Calculated properties

Crystal; Symmetry; Theory; Mean atomic volume [Å³ per atom]; expt.
TlHgF2; C2/m; r²SCAN+rVV10; 18.6; -
MgTi2O2; R-3m; DFT (r2SCAN); 11.0; -
KLuTiO4; P21/m; hybrid DFT (HSE06); 13.3; -
TlBO2; P-6m2; DFT (r2SCAN); 15.9; TlBO2 (P41): volume 15.91 Å³/atom (diffraction)
MgMn2MoO6; R3; DFT (r2SCAN); 10.8; -
BaPtZn; P63/mmc; DFT (r2SCAN); 26.1; -
K2RuH6; Fm-3m; DFT (r2SCAN); 15.8; -
LiRh2Si2; P4/mbm; DFT (PBE); 13.6; -